Calculated properties

Crystal & Space group & Case & Theory & Remark & Atomic volume [Å3/atom] & experiment \\
\hline
ordered In$_{0.4}$Ga$_{0.2}$Al$_{0.4}$P & #160 & biaxial ε$_{∥}$ = -0.5%, (10$\bar{1}$0) plane & PBEsol & - & 22.1 & - \\
cobalt monogermanide (CoGe) & #221 & - & PET-OMat-S (machine-learned potential) & - & 12.5 & - \\
ordered Rb$_{0.5}$Na$_{0.5}$PbI$_{3}$ & #123 & - & SevenNet-l3i5 (machine-learned potential) & - & 51.2 & - \\
BaSnTi$_{2}$O$_{6}$ & #25 & - & MACE-MPA-0 (machine-learned potential) & doubtful: it relaxed to a cell whose proportions differ from the given one's by over 8% & 15.2 & - \\
MnFe & P4/nmm & -1.5% biaxial strain in the (001) plane & MEAM (force field) & - & 11.9 & - \\
Ni$_{2}$In$_{2}$SnSb & #115 & - & RPBE & - & 21.5 & - \\
ordered Ge$_{0.3}$Si$_{0.7}$ & #8 & +1.2% strain applied along the [100] axis & Tersoff (force field) & - & 20.9 & - \\
ordered W$_{0.5}$Mo$_{0.5}$O$_{3}$ & #99 & - & r2SCAN & - & 14.0 & - \\
TiWAl & #187 & at p = 2.5 GPa & PET-OMat-S (machine-learned potential) & - & 15.8 & - \\
praseodymium sesquioxide (Pr$_{2}$O$_{3}$) & #164 & +0.5% strain applied along the [0001] axis & SevenNet-0 (machine-learned potential) & - & 16.2 & unstrained Pr2O3 (P321): volume = 15.40 Å³/atom (diffraction) \\
CaAl$_{2}$Ge$_{2}$ & #164 & +0.8% strain applied along the [0001] axis & PET-OMAD-S (machine-learned potential) & - & 21.3 & unstrained CaAl2Ge2 (P-3m1): volume = 21.68 Å³/atom (293 K, diffraction) \\
LaYGa2O6 & P4/mmm & - & LDA & - & 11.0 & - \\
ReNiP & F-43m & - & rSCAN & - & 13.7 & - \\
Ti$_{2}$PtPdSi$_{2}$ & #31 & - & PBE & - & 15.0 & - \\
W2IrCo5 & Amm2 & - & PBEsol & - & 11.8 & - \\
NbWO$_{5}$ & #107 & at p = 6 GPa & PBEsol & - & 17.5 & - \\
CoPtSi$_{2}$ & #4 & biaxial ε$_{∥}$ = -3%, (001) plane & MACE-MPA-0 (machine-learned potential) & - & 12.7 & - \\
thallium lead iodide (TlPbI$_{3}$) & #63 & - & r2SCAN & - & 42.2 & volume = 40.81 Å³/atom (diffraction) \\
ordered PdSi$_{0.5}$Ge$_{0.5}$ & #4 & -3% strain applied along the [010] axis & r2SCAN & doubtful: it relaxed to a cell whose proportions differ from the given one's by over 8% & 16.1 & - \\
TiNbRu$_{2}$ & #225 & at p = 5 GPa & SevenNet-0 (machine-learned potential) & - & 15.1 & - \\
PdIn$_{2}$Sn$_{2}$ & #107 & - & PBEsol & - & 22.7 & - \\
HfZr$_{2}$N$_{3}$ & #8 & -1.2% strain applied along the [001] axis & r2SCAN & - & 11.8 & - \\
gallium(III) arsenide (GaAs) & - & biaxial ε$_{∥}$ = -3%, (001) plane & GFN1-xTB (tight binding) & - & 23.3 & unstrained GaAs (F-43m): volume = 22.59 Å³/atom (diffraction) \\
PbSi$_{2}$C$_{2}$Sn & #156 & - & PBEsol & - & 16.5 & - \\
Sr$_{2}$ZrNbO$_{6}$ & #123 & - & PBEsol & - & 13.5 & - \\
Ni$_{3}$Pd & #187 & - & MACE-MPA-0 (machine-learned potential) & - & 12.2 & - \\
Al$_{3}$B$_{4}$N$_{6}$P & #44 & - & PBE & - & 8.6 & - \\
In2SeS & P-6m2 & - & vdW-DF-C09 & - & 27.8 & - \\
VWSi$_{4}$ & #12 & - & r2SCAN & - & 13.0 & - \\
ordered Sn$_{0.2}$Si$_{0.8}$C & #156 & - & LDA & - & 11.1 & - \\
CoAgCu$_{4}$ & #6 & - & SevenNet-l3i5 (machine-learned potential) & - & 12.8 & - \\
Fe$_{5}$Co$_{2}$Pt$_{2}$Mn & #123 & - & PBEsol & - & 11.8 & - \\